Calculations on K2HfS3 (P6_3/mcm, no. 193) with DFT-r2SCAN yield a formation energy of -1.72 eV/atom.

Calculations on 2H-MoTe2 (P63/mmc) with DFT-HSE06 yield a calculated band gap of 1.20 eV. When it is measured, the band gap is 0.83 eV (2H hexagonal).

With DFT-r2SCAN, we obtain for La3GdO6 (P3m1, no. 156) a largest atomic moment of 6.85 μB, a magnetisation of 0.00 T and a lead of parallel spins over the best other order of -1 meV per magnetic atom.

Calculations on Cs2MnF4 (Pnma, no. 62) with r²SCAN+U (remark: the magnetic order is undecided) yield a largest atomic moment of 4.00 μB, a magnetisation of 0.00 T and a lead of parallel spins over the best other order of 0.0 meV per magnetic atom.

Calculations on BaPb2F6 (P321) with PBE0 yield a calculated least direct gap of 5.76 eV, a calculated band gap with spin-orbit coupling of 4.95 eV, a density of 7.17 g/cm³ and an energy above competing phases of 34 meV/atom.

Calculations on KNaSe (P-62m) with r²SCAN+rVV10 yield a calculated band gap of 2.32 eV.

Calculations on FePO4 (P1, no. 1) with DFT-r2SCAN yield a density of 2.27 g/cm³, an energy above competing phases of 31 meV/atom and a cohesive energy of 5.32 eV/atom. When FePO4 (α, trigonal, P3121) is measured, the density is 3.02 g/cm³.

Calculations on EuVHO2 (P4/mmm, no. 123) with DFT-r2SCAN yield a largest atomic moment of 6.65 μB, a magnetisation of 0.00 T, a size of the spin polarisation at Fermi level of 0.0 % and a lead of parallel spins over the best other order of -85 meV per magnetic atom.

With DFT-r2SCAN, we obtain for Mo5B2P (I4/mcm, no. 140) a volume of 12.4 Å³/atom.

With DFT-r2SCAN, we obtain for Cs2Te3 (Cmc2_1, no. 36) a volume of 47.0 Å³/atom.

With a fit to the RPA's screening (on r²SCAN's bands), we obtain for Ge2SbTe2 (R3m) an inverse range of the screening of 1.18 Å⁻¹.

With r²SCAN+U, we obtain for SrFe2O4 (Cmcm, no. 63) a density of 5.45 g/cm³ and an energy above competing phases of 76 meV/atom.